With DFT-PBE, we obtain for Ge3Si11C2 (space group Cm) a calculated electronic band gap of 0.00 eV. With HSE06@PBE, we obtain for tetragonal magnesium fluoride a calculated electronic band gap of 9.34 eV. Measurements on it find a band gap of 12.2 eV. With PBE0@PBE, we obtain for a 2D slab of BiSbSeTe2 (space group R3m) (N = 2 layers) a calculated electronic band gap of 1.14 eV. With DFT-r2SCAN, we obtain for IrWO5 (space group Pm) a calculated electronic band gap of 0.00 eV. Calculations on the (100) facet of lithium metagermanate (space group Cmc2_1) (4.8 Å slab) with DFT-PBE yield a calculated electronic band gap of 3.57 eV. As measured, bulk Li2GeO3 (Cmc21) has an optical gap of 6.0 eV. Calculations on the (110) surface of tetragonal BaO2 (space group I4/mmm) (8.0 Å film) with DFT-PBEsol (remark: doubtful: the cell, or its vacuum, may be too small for this result) yield a calculated electronic band gap of 2.41 eV. With DFT-r2SCAN, we obtain for the (100) facet of SnGeO4 (space group Pmn2_1) (9.3 Å slab) a calculated electronic band gap of 0.78 eV. With DFT (LDA), we obtain for MgSnN2 (space group R3m) a calculated electronic band gap of 0.00 eV. As measured, MgSnN2 (alloy, Fm-3m) has a band gap of 2.3 eV. With DFT-PBEsol, we obtain for the (11-20) facet of Li5In4 (space group P-3m1) (4.7 Å slab) a calculated electronic band gap of 0.00 eV. With DFT-PBE, we obtain for YHo3N4 (space group Pm-3m) a calculated electronic band gap of 0.00 eV. With DFT-r2SCAN, we obtain for In2Ga2AsSc3N8 (space group Pm) a calculated electronic band gap of 0.00 eV. With PBE+D3(BJ), we obtain for tin(II) iodide (space group P-3m1) a calculated electronic band gap of 1.68 eV. Experimentally, SnI2 (C2/m) has a band gap of 2.4 eV. Calculations on the (001) facet of HfZr2N3 (space group Immm) (9.7 Å slab) with DFT-PBE yield a calculated electronic band gap of 0.00 eV. With PBE0, we obtain for Ag2GeS3 (space group Cmc21) a calculated electronic band gap of 2.22 eV. In the lab, Ag2GeS3 (Cmc21) shows a band gap of 1.98 eV (optical absorption edge). With DFT-PBEsol, we obtain for Al3SbP2 (space group Cc) a calculated electronic band gap of 1.12 eV. Calculations on a 2D slab of In3AlGa2Se6 with HSE06@PBE yield a calculated electronic band gap of 2.64 eV.